Calculated properties

Compound  Symmetry  System  Theory  Remark  Result  measured
Hf<sub>4</sub>Zr<sub>4</sub>Mo<sub>3</sub>WIr<sub>4</sub>  P-43m  under biaxial strain of -1.5% in the (001) plane  HSE06  -  DOS near E<sub>F</sub> (about ±0.4 eV) 0.609 states/eV per atom; E(ε) − E(0) 10.36 meV atom⁻¹; avg. in-plane stress (+ = tension) -6.529 GPa  -
Li-Ni compound LiNi<sub>5</sub>  R32  non-spin-polarized  PBEsol  -  DOS near E<sub>F</sub> (about ±0.4 eV) 1.960 states/eV per atom; total energy minus that of the run with ferromagnetic starting moments 34.03 meV per Ni atom  -
Ti-Ir-Cu compound Ti<sub>8</sub>Ir<sub>3</sub>Cu<sub>5</sub>  P4mm  in the Ti<sub>8</sub>Co<sub>3</sub>Cu<sub>5</sub> lattice  mBEEF  -  DOS near E<sub>F</sub> (about ±0.4 eV) 0.791 states/eV per atom  -
Si<sub>5</sub>Te<sub>6</sub>  C2/m  -  HSE06  -  DOS near E<sub>F</sub> (about ±0.4 eV) 0.346 states/eV per atom  -
orthorhombic MnCoSi  -  under biaxial strain of +1% in the (001) plane  PBEsol  -  DOS near E<sub>F</sub> (about ±0.4 eV) 0.708 states/eV per atom; spin polarization around the Fermi energy -19.58 %; maximum local spin moment 2.720 Bohr magnetons; E(ε) − E(0) 1.888 meV atom⁻¹; avg. in-plane stress (+ = tension) 2.879 GPa  unstrained MnCoSi (Pnma): ordered moment = 2.6 μB (for Mn, at 4.2 K, by neutron diffraction)
InGeTe<sub>2</sub>  Imma  -  PBEsol  -  DOS near E<sub>F</sub> (about ±0.4 eV) 0.368 states/eV per atom; ΔE vs. R-3m order 2.266 meV atom⁻¹  -
C4N5Se3  P-1  -2% biaxial strain in the (001) plane  LDA  doubtful: the average over energy may be far from the value at the Fermi level itself, and can even change the other way  DOS near E<sub>F</sub> (about ±0.4 eV) 0.183 states/eV per atom  -
Co5Cu2Al7  P4/mmm  -  BEEF-vdW  -  DOS near E<sub>F</sub> (about ±0.4 eV) 0.419 states/eV per atom  -
Co-Pd-Al compound Co<sub>5</sub>PdAl<sub>6</sub>  Cmmm  +1% uniaxial deformation along [010]  r2SCAN  -  DOS near E<sub>F</sub> (about ±0.4 eV) 0.381 states/eV per atom; spin polarization around the Fermi energy 38.27 %; maximum local spin moment 0.704 Bohr magnetons  -
Pt<sub>2</sub>CoPdNi<sub>4</sub>Si<sub>4</sub>  Pmm2  -  HSE06  -  DOS near E<sub>F</sub> (about ±0.4 eV) 0.211 states/eV per atom  -
L12 PuAl<sub>3</sub>  -  (001)-plane biaxial strain: +4.5%, cell clamped out of plane  PBEsol  -  DOS near E<sub>F</sub> (about ±0.4 eV) 1.212 states/eV per atom; highest Gamma-point phonon wavenumber of the calculated cell 256.8 cm-1; E(ε) − E(0) 44.18 meV atom⁻¹; avg. in-plane stress (+ = tension) 7.474 GPa  -
Ti<sub>3</sub>VS<sub>3</sub>Se<sub>5</sub>  P3m1  -1.5% uniaxial deformation along [1-100]  BEEF-vdW  -  DOS near E<sub>F</sub> (about ±0.4 eV) 0.466 states/eV per atom; spin polarization around the Fermi energy -10.23 %; maximum local spin moment 0.866 Bohr magnetons  -
Y-Ru-Ni compound Y<sub>4</sub>RuNi<sub>3</sub>  I4/mmm  -  SG4  -  DOS near E<sub>F</sub> (about ±0.4 eV) 0.626 states/eV per atom  -
Ti2MoWAg6Al6  Fmmm, orthorhombic  under uniaxial strain of -2.4% in the [010] direction  r2SCAN  -  DOS near E<sub>F</sub> (about ±0.4 eV) 0.667 states/eV per atom; E(ε) − E(0) 3.518 meV atom⁻¹; uniaxial stress σ (positive in tension) -2.916 GPa  -
niobium manganese gallium carbide NbMn<sub>3</sub>Ga<sub>2</sub>C<sub>2</sub>  P3m1  FM spin arrangement  PBEsol  -  DOS near E<sub>F</sub> (about ±0.4 eV) 0.625 states/eV per atom; spin polarization around the Fermi energy -11.70 %; maximum local spin moment 2.133 Bohr magnetons  -
Ba2YAuO6  P4/mmm  P4/mmm order with 33% unlike pairs  HSE06  -  DOS near E<sub>F</sub> (about ±0.4 eV) 0.503 states/eV per atom  -
V-Cr-Zn compound V<sub>6</sub>Cr<sub>5</sub>Zn  Immm  -  r2SCAN  -  DOS near E<sub>F</sub> (about ±0.4 eV) 0.904 states/eV per atom  -
W2Re2S5Te3  P3m1  -1% biaxial strain in the (0001) plane  LDA  -  DOS near E<sub>F</sub> (about ±0.4 eV) 0.333 states/eV per atom  -
Co-Au-In-Sn compound Co<sub>2</sub>Au<sub>10</sub>InSn<sub>3</sub>  Cm  non-spin-polarized  HSE06  doubtful: it relaxed to a cell whose proportions differ from the given one's by over 8%  DOS near E<sub>F</sub> (about ±0.4 eV) 0.347 states/eV per atom; relative energy (reference: run with ferromagnetic initial moments) 1854 meV per Co atom  -
VP<sub>2</sub>O<sub>6</sub>F<sub>2</sub>  P-3  -  r²SCAN+SOC  -  DOS near E<sub>F</sub> (about ±0.4 eV) 0.224 states/eV per atom; maximum local spin moment 1.065 Bohr magnetons; largest absolute orbital contribution to an atom's magnetic moment 0.045 Bohr magnetons  -
scandium rhodium cobalt silicide ScRhCoSi<sub>2</sub>  C2  +0.5% uniaxial deformation along [100]  r2SCAN  -  DOS near E<sub>F</sub> (about ±0.4 eV) 0.469 states/eV per atom; E(ε) − E(0) 0.324 meV atom⁻¹; uniaxial stress σ (positive in tension) 1.373 GPa  -
Pt2S3Te  P-1  at 0.5 GPa  PBEsol  -  DOS near E<sub>F</sub> (about ±0.4 eV) 0.249 states/eV per atom  -
rhenium tin telluride Re<sub>2</sub>Sn<sub>3</sub>Te<sub>10</sub>  P-3m1  -  LAK  -  DOS near E<sub>F</sub> (about ±0.4 eV) 0.627 states/eV per atom  -
titanium antimonide TiSb<sub>4</sub>  Ibam  in the TiBi<sub>4</sub> lattice  HISS+SOC  -  DOS near E<sub>F</sub> (about ±0.4 eV) 0.425 states/eV per atom  -